We ran PBEsol on cubic PtCu (space group Pm3̄m) and found that its density of states within about 0.2 eV of the Fermi level is 1.046 states/eV per atom, its mean Fermi velocity is 3.063 10⁵ m/s and its energy relative to the Amm2 structure is -167.1 meV/atom.
We ran PBEsol on tetragonal Ta₂RuFe (space group P4/mmm) (same cell size and shape as V₂RuFe) and found that its density of states within about 0.2 eV of the Fermi level is 0.741 states/eV per atom, its mean Fermi velocity is 4.096 10⁵ m/s, its spin polarisation near the Fermi level is 40.09 % and its largest spin moment on one atom is 1.073 μB.
When AgAlOSe (space group Pmm2) (at 2 GPa) is calculated with r²SCAN+D3(BJ) (remark: doubtful), the density of states within about 0.2 eV of the Fermi level is 0.299 states/eV per atom.
We ran PBEsol on rhombohedral Fe₂Co₄CdSi (space group R3̄m) (same cell size and shape as Fe₂Co₄ZnSi) (remark: doubtful) and found that its density of states within about 0.2 eV of the Fermi level is 0.417 states/eV per atom and its spin polarisation near the Fermi level is 4.21 %.
We ran PBEsol on rhombohedral Nb₂IrNiSi₂ (space group R3̄m) and found that its density of states within about 0.2 eV of the Fermi level is 0.421 states/eV per atom.
When rhombohedral TlFeO₃ (space group R3̄c) (NM calculation) is calculated with LAK, the density of states within about 0.2 eV of the Fermi level is 1.129 states/eV per atom.
When Fe2CoPt5 (space group P4/mmm) (on the lattice of Fe2CoNi5) is calculated with PW91, the density of states within about 0.2 eV of the Fermi level is 0.902 states/eV per atom, the spin polarisation near the Fermi level is -25.32 % and the largest spin moment on one atom is 2.625 μB.
We ran PBEsol on monoclinic ordered Mo₀.₅W₀.₅B₄ (space group C2/m) (under uniaxial strain of +2.4% in the [001] direction) and found that its density of states within about 0.2 eV of the Fermi level is 0.102 states/eV per atom, its energy relative to the unstrained cell is 9.226 meV/atom and its uniaxial stress, positive in tension is 14.49 GPa.
When a sheet of ordered SnS₀.₅SeTe₀.₅ is calculated with PBE+D3(BJ), the density of states within about 0.2 eV of the Fermi level is 0.242 states/eV per atom.
We ran MS2 on trigonal HfTe₂ (space group P3̄m1) and found that its density of states within about 0.2 eV of the Fermi level is 0.285 states/eV per atom and its mean Fermi velocity is 5.182 10⁵ m/s.
When orthorhombic Cu₅NiSn₂ (space group Pmm2) (uniaxially strained by +2.4% along [001], zero transverse strain) is calculated with r²SCAN, the density of states within about 0.2 eV of the Fermi level is 0.332 states/eV per atom and the uniaxial stress, positive in tension is 3.716 GPa.
When orthorhombic La₂Co₃ (space group Cmce) (under uniaxial strain of +0.8% in the [001] direction) is calculated with r²SCAN+rVV10, the density of states within about 0.2 eV of the Fermi level is 0.879 states/eV per atom, the spin polarisation near the Fermi level is -28.46 % and the largest spin moment on one atom is 1.275 μB. Experimentally, unstrained La2Co3 (Cmce) has an ordered moment of 0.35 μB (powder, for Co, neutron diffraction).
When ScSb (space group Fm-3m) (on the lattice of ScBi) is calculated with LDA+SOC, the density of states within about 0.2 eV of the Fermi level is 0.196 states/eV per atom and the mean Fermi velocity is 5.861 10⁵ m/s.
When CaYAl8 (space group Cmmm) is calculated with PBE, the density of states within about 0.2 eV of the Fermi level is 0.538 states/eV per atom.
When Ba2Ag2CSe (space group P-6m2) (at 1.5 GPa) is calculated with TPSS (remark: doubtful), the density of states within about 0.2 eV of the Fermi level is 0.086 states/eV per atom.
When tetragonal TiTaCo₆ (space group P4/mmm) (+2.25% [110]/[001] shear strain) is calculated with PBE, the density of states within about 0.2 eV of the Fermi level is 1.151 states/eV per atom, the energy relative to the unstrained cell is 3.116 meV/atom and the shear stress is 3.738 GPa.